First-principles data

[r2SCAN+rVV10] rhombohedral Ba-Ir-Cu compound Ba2IrCu (space group R3m, No. 160): volume per atom = 34.4 A^3/atom
[r2SCAN] MnxCo1−xB (x = 0.25) (space group Pnma, No. 62), configurationally random alloy: volume per atom = 7.8 A^3/atom
[r2SCAN+rVV10] orthorhombic Sr-Ni compound Sr3Ni (space group Cmcm, No. 63): volume per atom = 37.6 A^3/atom
[r2SCAN] Sc4SiSe3 (space group I4/mmm): volume per atom = 20.4 A^3/atom
[r2SCAN] monoclinic Ga2Se3: volume per atom = 25.2 A^3/atom; vs lab value: volume 24.56 Å³/atom (diffraction)
[r2SCAN] monoclinic FeCu4Ge2S7 (space group C2, No. 5): volume per atom = 18.3 A^3/atom
[r2SCAN] Ge1−xSnx (x = 0.256) (space group Fd-3m, No. 227), configurationally random alloy: volume per atom = 25.8 A^3/atom
[r2SCAN+rVV10] monoclinic niobium sulfide NbS4 (space group C2/c, No. 15): volume per atom = 22.5 A^3/atom
[r2SCAN+rVV10] ZrTaS4 (space group C2/m): volume per atom = 21.0 A^3/atom
[r2SCAN+rVV10] γ-GaSe: volume per atom = 24.5 A^3/atom; vs lab value: GaSe (P63/mmc): volume 24.24 Å³/atom (diffraction)
[r2SCAN+rVV10] trigonal GeSb (space group P-3m1, No. 164): volume per atom = 27.7 A^3/atom
[r2SCAN] GaxFe1−xAs (x = 0.625) (space group F-43m, No. 216), configurationally random alloy: volume per atom = 22.4 A^3/atom
[r2SCAN] CaxSr1−xMoO4 (x = 0.5) (space group I41/a, No. 88), configurationally random alloy: volume per atom = 13.8 A^3/atom
[r2SCAN] TixSc1−xRh3 (x = 0.75) (space group Pm-3m, No. 221), configurationally random alloy: volume per atom = 14.2 A^3/atom
[r2SCAN+U] YTixMn1−xO3 (x = 0.5) (space group Pnma, No. 62), configurationally random alloy: volume per atom = 11.8 A^3/atom
[r2SCAN] La2O2(O2) (space group C2/m): volume per atom = 15.5 A^3/atom